SrKP in F-43m, #216 by DFT-PBEsol (remark: without LO-TO splitting) → highest zone-center phonon 192 cm⁻¹
TiSe<sub>2</sub> in R3m, #160 by HSE06+D3(BJ) (remark: without LO-TO splitting) → highest zone-center phonon 342 cm⁻¹
LiZnN in F-43m by DFT-PBEsol (remark: without LO-TO splitting) → highest zone-center phonon 483 cm⁻¹
LaPt3Al2 in P6/mmm, +4.5% shear strain between [0001] and [11-20] by PET-OMAD-S (machine-learned potential) (remark: without LO-TO splitting) → highest zone-center phonon 376 cm⁻¹
CdMgSeS in I4<sub>1</sub>md, #109 by DFT-PBEsol (remark: without LO-TO splitting) → highest zone-center phonon 266 cm⁻¹
Zn<sub>5</sub>Cd<sub>2</sub>STe<sub>6</sub> in R3m, #160 by DFT (r2SCAN) (remark: without LO-TO splitting) → highest zone-center phonon 308 cm⁻¹
Hg<sub>2</sub>CdMgSe<sub>4</sub> in I-42m, #121, +0.8% axial strain in the [100] direction by hybrid DFT (HSE06) (remark: without LO-TO splitting) → highest zone-center phonon 270 cm⁻¹
In<sub>2</sub>B<sub>3</sub>As<sub>2</sub>Sb<sub>3</sub> in Imm2, #44 by DFT (r2SCAN) (remark: without LO-TO splitting) → highest zone-center phonon 559 cm⁻¹
CuLiTi<sub>4</sub> in Cmmm, #65 by DFT-PBEsol (remark: without LO-TO splitting) → highest zone-center phonon 468 cm⁻¹
BSe in P-3m1 by r2SCAN+rVV10 (remark: without LO-TO splitting) → highest zone-center phonon 1041 cm⁻¹
Ni<sub>2</sub>CoRuSi<sub>8</sub> in P4/mmm, #123 by PET-OMat-S (machine-learned potential) (remark: without LO-TO splitting) → highest zone-center phonon 408 cm⁻¹
Sc4S3O3 in C2 by PET-OMat-S (machine-learned potential) (remark: without LO-TO splitting) → highest zone-center phonon 567 cm⁻¹
HgMgTe<sub>2</sub> in P-4m2, #115, (001) in-plane biaxial strain of +1%, no out-of-plane cell relaxation by vdW-DF3-opt1 (remark: without LO-TO splitting) → highest zone-center phonon 241 cm⁻¹
BiTl<sub>2</sub>OF<sub>5</sub> in I4mm, #107 by DFT-PBEsol (remark: without LO-TO splitting) → highest zone-center phonon 652 cm⁻¹
InSbS<sub>3</sub> in Cmc2<sub>1</sub>, #36 by r2SCAN+D3(BJ) (remark: without LO-TO splitting) → highest zone-center phonon 319 cm⁻¹
AuTi<sub>2</sub>B<sub>2</sub> in Cmmm, #65 by hybrid DFT (HSE06) (remark: without LO-TO splitting) → highest zone-center phonon 864 cm⁻¹
AlGaPSb in R3m, #160 by DFT-PBEsol (remark: without LO-TO splitting) → highest zone-center phonon 378 cm⁻¹
CdHgS<sub>2</sub> in Cm, #8 by PET-OMat-S+D3(BJ) (machine-learned potential) (remark: without LO-TO splitting) → highest zone-center phonon 292 cm⁻¹
Y<sub>2</sub>LaNC<sub>2</sub> in P-3m1, #164, (0001) biaxial strain, ε = -1% by DFT-PBEsol (remark: without LO-TO splitting) → highest zone-center phonon 467 cm⁻¹
EuScZn4 in Pmmm by hybrid DFT (HSE06) (remark: without LO-TO splitting) → highest zone-center phonon 208 cm⁻¹
CH<sub>5</sub>NO<sub>2</sub> in Pc, #7 by HSE06+D3(BJ) (remark: without LO-TO splitting) → highest zone-center phonon 3254 cm⁻¹
WTe<sub>3</sub>Se<sub>8</sub> in R-3m, #166, pressure: 1 GPa by rVV10 (remark: without LO-TO splitting) → highest zone-center phonon 198 cm⁻¹
VLaO<sub>4</sub> in P4/nbm, #125, pressure: 1.5 GPa by DFT (r2SCAN) (remark: without LO-TO splitting) → highest zone-center phonon 827 cm⁻¹; vs expt.: VLaO4 (monazite, P21/c) at ambient pressure: highest zone-centre phonon 881 cm⁻¹ (infrared)
RhTi<sub>2</sub> in I4/mmm, #139, uniaxially strained by -3% along [001], zero transverse strain by PET-MAD-S 1.6 (machine-learned potential) (remark: without LO-TO splitting) → highest zone-center phonon 351 cm⁻¹
NiAs-type BaO, +1.2% axial strain in the [1-100] direction by PBEsol+D3(BJ)+SOC (remark: without LO-TO splitting) → highest zone-center phonon 440 cm⁻¹; vs expt.: unstrained BaO (Fm-3m): highest zone-centre phonon 146 cm⁻¹ (infrared TO mode)
TiMnPt2 in I4/mmm by SevenNet-l3i5 (machine-learned potential) (remark: without LO-TO splitting) → highest zone-center phonon 240 cm⁻¹
Ti2S3Te in P3m1 by r2SCAN+rVV10 (remark: without LO-TO splitting) → highest zone-center phonon 379 cm⁻¹
TiHf<sub>2</sub>N<sub>2</sub> in R-3m, #166 by hybrid DFT (HSE06) (remark: without LO-TO splitting) → highest zone-center phonon 529 cm⁻¹
AuMg<sub>2</sub>As in Fm-3m, #225 by optB88-vdW (remark: without LO-TO splitting) → highest zone-center phonon 211 cm⁻¹
SnNiO<sub>3</sub> in R-3, #148, -2.25% axial strain in the [11-20] direction by B3LYP (remark: without LO-TO splitting) → highest zone-center phonon 635 cm⁻¹
CuPtMg<sub>4</sub> in I422, #97 by PET-MAD-S 1.6 (machine-learned potential) (remark: without LO-TO splitting) → highest zone-center phonon 278 cm⁻¹
AlGaP<sub>2</sub> in P-4m2, #115 by DFT (r2SCAN) (remark: without LO-TO splitting) → highest zone-center phonon 440 cm⁻¹